First-principles data

r2SCAN+rVV10 run on Sc3Mg2Tc (Cmmm, orthorhombic) finished: cell volume per atom = 21 A^3/atom
r2SCAN run on SrMn4O8 (C2/m) finished: cell volume per atom = 14 A^3/atom
HSE06 run on In7CrV8O32 (C2/m, monoclinic) finished: cell volume per atom = 13 A^3/atom
r2SCAN run on IrAl5 (I4/mcm, tetragonal) finished: cell volume per atom = 17 A^3/atom
PBEsol run on palladium silicide (P-62m, hexagonal) finished: cell volume per atom = 14 A^3/atom [measured: volume = 13.94 Å³/atom (diffraction)]
PBEsol run on SrAg9Zn2 (I41/amd) finished: cell volume per atom = 18 A^3/atom
r2SCAN+rVV10 run on Sb16Te3 (R-3m) finished: cell volume per atom = 31 A^3/atom
r2SCAN+rVV10 run on AgZnInTe3 (I-42d, tetragonal) finished: cell volume per atom = 32 A^3/atom
r2SCAN run on Sc5Te (P4/mmm, tetragonal) finished: cell volume per atom = 24 A^3/atom
r2SCAN run on Ni32B23P (Pm, monoclinic), spin polarization neglected finished: cell volume per atom = 8 A^3/atom
HSE06+D3 run on ZrTiS4 (P-3m1, trigonal) finished: cell volume per atom = 20 A^3/atom
r2SCAN+rVV10 run on SrAlGe (P-6m2, hexagonal) finished: cell volume per atom = 25 A^3/atom
r2SCAN run on WMo4 (C2/m, monoclinic) finished: cell volume per atom = 16 A^3/atom
r2SCAN run on La2Ag3 (Cmcm, orthorhombic) finished: cell volume per atom = 26 A^3/atom
HSE06+D3 run on Rb2Cd3SnP4 (Cm) finished: cell volume per atom = 26 A^3/atom
r2SCAN run on Au2HfAl (Fm-3m, cubic) finished: cell volume per atom = 18 A^3/atom